DFT results

At the Boltzmann equation in r2SCAN+rVV10 level, ZrSnSe4 (P-3m1) (temperature: 300) (remark: relaxed again to a c axis 9% shorter than its try's) shows an isotropic average of the lattice thermal conductivity tensor at 300 K (Boltzmann transport, r2SCAN meta-GGA) of 7.04 W m⁻¹ K⁻¹, a minimum principal component of κph(300 K) from the BTE at the r²SCAN level of 1.29 W m⁻¹ K⁻¹, a lattice thermal conductivity anisotropy ratio κ_max/κ_min at 300 K (BTE, r2SCAN) of 7.70, an average phonon linewidth-to-frequency ratio at 300 K from the Boltzmann transport equation with r2SCAN of 1.71 % and an off-diagonal fraction κOD/κL at 300 K (BTE, r2SCAN) of 1.55 %. At the Boltzmann equation in r2SCAN level, Ca4TeSe3 (R3m) (temperature: 300) shows an isotropic average of the lattice thermal conductivity tensor at 300 K (Boltzmann transport, r2SCAN meta-GGA) of 3.05 W m⁻¹ K⁻¹, a minimum principal component of κph(300 K) from the BTE at the r²SCAN level of 1.76 W m⁻¹ K⁻¹, a lattice thermal conductivity anisotropy ratio κ_max/κ_min at 300 K (BTE, r2SCAN) of 2.10, an average phonon linewidth-to-frequency ratio at 300 K from the Boltzmann transport equation with r2SCAN of 1.68 % and an off-diagonal fraction κOD/κL at 300 K (BTE, r2SCAN) of 2.74 %. According to Boltzmann equation in r2SCAN, ZnAg₂GeS₄ (Pc) (temperature: 300) has an isotropic average of the lattice thermal conductivity tensor at 300 K (Boltzmann transport, r2SCAN meta-GGA) of 0.65 W m⁻¹ K⁻¹, a minimum principal component of κph(300 K) from the BTE at the r²SCAN level of 0.58 W m⁻¹ K⁻¹, a lattice thermal conductivity anisotropy ratio κ_max/κ_min at 300 K (BTE, r2SCAN) of 1.22, an average phonon linewidth-to-frequency ratio at 300 K from the Boltzmann transport equation with r2SCAN of 4.24 % and an off-diagonal fraction κOD/κL at 300 K (BTE, r2SCAN) of 19.99 %. According to Boltzmann equation in r2SCAN, chalcopyrite CuGaTe2 (I-42d) (temperature: 300) has an isotropic average of the lattice thermal conductivity tensor at 300 K (Boltzmann transport, r2SCAN meta-GGA) of 11.86 W m⁻¹ K⁻¹, a minimum over directions of the r2SCAN lattice thermal conductivity (LTC) at 300 K of 11.9 W m⁻¹ K⁻¹, a lattice thermal conductivity anisotropy ratio κ_max/κ_min at 300 K (BTE, r2SCAN) of 1.00, an average phonon linewidth-to-frequency ratio at 300 K from the Boltzmann transport equation with r2SCAN of 0.99 % and an off-diagonal fraction κOD/κL at 300 K (BTE, r2SCAN) of 1.25 %. In the lab, it shows a thermal conductivity of 7.4 W/(m K) (300 K). According to Boltzmann equation in r2SCAN+rVV10, IrSnCuS₄ (P4₁22) (temperature: 300) has an isotropic average of the lattice thermal conductivity tensor at 300 K (Boltzmann transport, r2SCAN meta-GGA) of 8.17 W m⁻¹ K⁻¹, a minimum principal component of κph(300 K) from the BTE at the r²SCAN level of 7.87 W m⁻¹ K⁻¹, a lattice thermal conductivity anisotropy ratio κ_max/κ_min at 300 K (BTE, r2SCAN) of 1.12 and a mean relative phonon linewidth at 300 K (dispersion-corrected r2SCAN) of 0.9 %. At the Boltzmann equation in r2SCAN level, CdCa₅O₆ (C2/m) (temperature: 300) shows an isotropic average of the lattice thermal conductivity tensor at 300 K (Boltzmann transport, r2SCAN meta-GGA) of 8.29 W m⁻¹ K⁻¹, a minimum over directions of the r2SCAN lattice thermal conductivity (LTC) at 300 K of 7.40 W m⁻¹ K⁻¹, a lattice thermal conductivity anisotropy ratio κ_max/κ_min at 300 K (BTE, r2SCAN) of 1.31 and an average phonon linewidth-to-frequency ratio at 300 K from the Boltzmann transport equation with r2SCAN of 1.87 %. According to Boltzmann equation in r2SCAN, ZnBeSi2N4 (Pc) (temperature: 300, grain: 50) has an isotropic average of the lattice thermal conductivity tensor at 300 K (Boltzmann transport, r2SCAN meta-GGA) of 36.76 W m⁻¹ K⁻¹, a minimum principal component of κph(300 K) from the BTE at the r²SCAN level of 32.44 W m⁻¹ K⁻¹, a lattice thermal conductivity anisotropy ratio κ_max/κ_min at 300 K (BTE, r2SCAN) of 1.28, an average phonon linewidth-to-frequency ratio at 300 K from the Boltzmann transport equation with r2SCAN of 0.44 %, an off-diagonal fraction κOD/κL at 300 K (BTE, r2SCAN) of 0.53 % and an average lattice thermal conductivity at 300 K for a grain size of 50 nm (r2SCAN) of 9.5 W m⁻¹ K⁻¹. According to Boltzmann equation in r2SCAN, AgSc₃O (Imma) (temperature: 300) (remark: without scattering by electrons; metallic, and in good metals electrons carry most of the heat; the lattice part leaves out scattering by electrons, so may be too high) has an isotropic average of the lattice thermal conductivity tensor at 300 K (Boltzmann transport, r2SCAN meta-GGA) of 6.75 W m⁻¹ K⁻¹, a minimum principal component of κph(300 K) from the BTE at the r²SCAN level of 6.33 W m⁻¹ K⁻¹ and a lattice thermal conductivity anisotropy ratio κ_max/κ_min at 300 K (BTE, r2SCAN) of 1.18. According to Boltzmann equation in r2SCAN, titanium(IV) carbonate (Pa3̄) (temperature: 300) has an isotropic average of the lattice thermal conductivity tensor at 300 K (Boltzmann transport, r2SCAN meta-GGA) of 1.32 W m⁻¹ K⁻¹, a minimum principal component of κph(300 K) from the BTE at the r²SCAN level of 1.32 W m⁻¹ K⁻¹, a lattice thermal conductivity anisotropy ratio κ_max/κ_min at 300 K (BTE, r2SCAN) of 1.00 and a mean fractional phonon linewidth ⟨Γ/ω⟩ at T = 300 K from r²SCAN of 6.6 %. According to Boltzmann equation in r2SCAN+rVV10, CuCd2GaTe4 (I-4) (temperature: 300) has an isotropic average of the lattice thermal conductivity tensor at 300 K (Boltzmann transport, r2SCAN meta-GGA) of 4.64 W m⁻¹ K⁻¹, a minimum principal component of κph(300 K) from the BTE at the r²SCAN level of 4.34 W m⁻¹ K⁻¹, a lattice thermal conductivity anisotropy ratio κ_max/κ_min at 300 K (BTE, r2SCAN) of 1.11 and a mean relative phonon linewidth at 300 K (dispersion-corrected r2SCAN) of 1.8 %. At the Boltzmann equation in r2SCAN+rVV10 level, SnPb₂SrTe₄ (R3̄m) (temperature: 300) shows an isotropic average of the lattice thermal conductivity tensor at 300 K (Boltzmann transport, r2SCAN meta-GGA) of 0.88 W m⁻¹ K⁻¹, a minimum principal component of κph(300 K) from the BTE at the r²SCAN level of 0.81 W m⁻¹ K⁻¹, a lattice thermal conductivity anisotropy ratio κ_max/κ_min at 300 K (BTE, r2SCAN) of 1.13, an average phonon linewidth-to-frequency ratio at 300 K from the Boltzmann transport equation with r2SCAN of 5.69 % and an off-diagonal fraction κOD/κL at 300 K (BTE, r2SCAN) of 30.31 %. At the Boltzmann equation in r2SCAN level, Mg₂SbN₃ (C2/m) (temperature: 300, grain: 20) shows an isotropic average of the lattice thermal conductivity tensor at 300 K (Boltzmann transport, r2SCAN meta-GGA) of 14.14 W m⁻¹ K⁻¹, a minimum principal component of κph(300 K) from the BTE at the r²SCAN level of 12.87 W m⁻¹ K⁻¹, a lattice thermal conductivity anisotropy ratio κ_max/κ_min at 300 K (BTE, r2SCAN) of 1.17, an average phonon linewidth-to-frequency ratio at 300 K from the Boltzmann transport equation with r2SCAN of 1.44 % and an average lattice thermal conductivity at 300 K for a grain size of 20 nm (r2SCAN) of 4.05 W m⁻¹ K⁻¹. At the Boltzmann equation in r2SCAN+rVV10 level, AlCdSbTe (Pmn2₁) (temperature: 300) shows an isotropic average of the lattice thermal conductivity tensor at 300 K (Boltzmann transport, r2SCAN meta-GGA) of 5.33 W m⁻¹ K⁻¹, a lattice thermal conductivity along the least conductive direction at 300 K (dispersion-corrected r2SCAN) of 4.29 W m⁻¹ K⁻¹, a lattice thermal conductivity anisotropy ratio κ_max/κ_min at 300 K (BTE, r2SCAN) of 1.53, an average phonon linewidth-to-frequency ratio at 300 K from the Boltzmann transport equation with r2SCAN of 1.18 % and an off-diagonal fraction κOD/κL at 300 K (BTE, r2SCAN) of 0.83 %. According to Boltzmann equation in r2SCAN+rVV10, YScSe3 (Pnma) (temperature: 300) has an isotropic average of the lattice thermal conductivity tensor at 300 K (Boltzmann transport, r2SCAN meta-GGA) of 1.85 W m⁻¹ K⁻¹, a minimum principal component of κph(300 K) from the BTE at the r²SCAN level of 1.72 W m⁻¹ K⁻¹, a lattice thermal conductivity anisotropy ratio κ_max/κ_min at 300 K (BTE, r2SCAN) of 1.23, an average phonon linewidth-to-frequency ratio at 300 K from the Boltzmann transport equation with r2SCAN of 2.10 % and an off-diagonal fraction κOD/κL at 300 K (BTE, r2SCAN) of 15.39 %. According to Boltzmann equation in r2SCAN, kesterite-type ZnCu₂SiTe₄ (temperature: 300) has an isotropic average of the lattice thermal conductivity tensor at 300 K (Boltzmann transport, r2SCAN meta-GGA) of 7.76 W m⁻¹ K⁻¹, a minimum principal component of κph(300 K) from the BTE at the r²SCAN level of 7.72 W m⁻¹ K⁻¹, a lattice thermal conductivity anisotropy ratio κ_max/κ_min at 300 K (BTE, r2SCAN) of 1.01, an average phonon linewidth-to-frequency ratio at 300 K from the Boltzmann transport equation with r2SCAN of 1.10 % and an off-diagonal fraction κOD/κL at 300 K (BTE, r2SCAN) of 1.00 %. At the Boltzmann equation in r2SCAN level, Cd₄TeSeS₂ (I4̄) (temperature: 300) shows an isotropic average of the lattice thermal conductivity tensor at 300 K (Boltzmann transport, r2SCAN meta-GGA) of 4.95 W m⁻¹ K⁻¹, a minimum principal component of κph(300 K) from the BTE at the r²SCAN level of 4.80 W m⁻¹ K⁻¹, a lattice thermal conductivity anisotropy ratio κ_max/κ_min at 300 K (BTE, r2SCAN) of 1.05, a mean fractional phonon linewidth ⟨Γ/ω⟩ at T = 300 K from r²SCAN of 1.9 % and an off-diagonal fraction κOD/κL at 300 K (BTE, r2SCAN) of 1.72 %.